When hcp Gd (P63/mmc, hexagonal) is calculated with r2SCAN+rVV10, the elastic constant C33 is 80.0 GPa, the elastic constant C44 is 23.4 GPa and the elastic constant C66 is 25.4 GPa. In experiments on Gd (P63/mmc), the C33 is 71.91 GPa (hexagonal, single crystal, 298 K) and the C44 is 20.8 GPa (hexagonal, single crystal, 298 K). We ran GGA-PBE on ZnTe and found that its elastic constant C33 is 62.9 GPa, its elastic constant C44 is 29.7 GPa and its elastic constant C66 is 29.7 GPa. When ZnTe (F-43m) is measured, the C44 is 30.8 GPa (cubic). When cubic CeSn3 (Pm-3m, cubic) is calculated with PBE+D3, the elastic constant C33 is 103 GPa, the elastic constant C44 is 47.0 GPa and the elastic constant C66 is 47.0 GPa. When chalcopyrite ZnSnP2 (I-42d) is calculated with r2SCAN+rVV10, the elastic constant C33 is 116 GPa, the elastic constant C44 is 57.4 GPa and the elastic constant C66 is 57.1 GPa. We ran r2SCAN+rVV10 on PbFCl-type BaClF and found that its elastic constant C33 is 70.1 GPa, its elastic constant C44 is 22.1 GPa and its elastic constant C66 is 27.0 GPa. In experiments on BaClF (P4/nmm), the C33 is 65.6 GPa (sound velocities), the C44 is 20.4 GPa (sound velocities) and the C66 is 23.8 GPa (sound velocities). When ZnAl2O4 spinel is calculated with optB86b-vdW, the elastic constant C33 is 285 GPa, the elastic constant C44 is 140 GPa and the elastic constant C66 is 140 GPa. Measurements on it find a C44 of 139 GPa (spinel, single crystal, 298 K, Brillouin scattering). We ran r²SCAN on rock salt EuO and found that its elastic constant C33 is 217 GPa, its elastic constant C44 is 55.5 GPa and its elastic constant C66 is 55.5 GPa. Experimentally, it has a C44 of 54 GPa (ultrasonic velocity). When cubic Sc2O3 (Ia-3) is calculated with revPBE+D3, the elastic constant C33 is 268 GPa, the elastic constant C44 is 85.6 GPa and the elastic constant C66 is 85.6 GPa. When BiCuOSe (P4/nmm) is calculated with revPBE, the elastic constant C33 is 85.3 GPa, the elastic constant C44 is 18.1 GPa and the elastic constant C66 is 36.3 GPa. When orthorhombic CaZn2 (Imma, orthorhombic) is calculated with MS2, the elastic constant C33 is 73.7 GPa, the elastic constant C44 is 26.6 GPa and the elastic constant C66 is 19.4 GPa. When NaCrSi2O6 (C2/c) is calculated with PBE0, the elastic constant C33 is 303 GPa, the elastic constant C44 is 76.0 GPa and the elastic constant C66 is 102 GPa. We ran HSE06+D3 on hexagonal Mn3Sn (P63/mmc, hexagonal) (remark: D3 may have made this false; near a switch in D3) and found that its elastic constant C33 is 132 GPa, its elastic constant C44 is 45.1 GPa and its elastic constant C66 is 45.9 GPa. Measurements on it find a C33 of 165.3 GPa (hexagonal kagome, antiferromagnetic, single crystal, 300 K, resonant ultrasound spectroscopy), a C44 of 52 GPa (hexagonal kagome, antiferromagnetic, single crystal, 300 K, resonant ultrasound spectroscopy) and a C66 of 50.8 GPa (hexagonal kagome, antiferromagnetic, single crystal, 300 K, resonant ultrasound spectroscopy). We ran revTPSS on wurtzite CdSe and found that its elastic constant C33 is 73.2 GPa, its elastic constant C44 is 11.8 GPa and its elastic constant C66 is 12.9 GPa. Experimentally, it has a C33 of 84.5 GPa (wurtzite), a C44 of 13.15 GPa (single crystal, 298 K) and a C66 of 14.5 GPa (wurtzite). When cubic NaClO3 (P213, cubic) is calculated with HSE, the elastic constant C33 is 47.7 GPa, the elastic constant C44 is 12.3 GPa and the elastic constant C66 is 12.3 GPa. In the lab, it shows a C44 of 11.6 GPa (cubic, single crystal, 298 K). We ran revTPSS on Pd and found that its elastic constant C33 is 242 GPa, its elastic constant C44 is 91.8 GPa and its elastic constant C66 is 91.8 GPa. In experiments on it, the C44 is 72 GPa (cubic, single crystal, 298 K, adiabatic). We ran r²SCAN on tetragonal Fe2As (P4/nmm, tetragonal) and found that its elastic constant C33 is 195 GPa, its elastic constant C44 is 22.4 GPa and its elastic constant C66 is 51.8 GPa.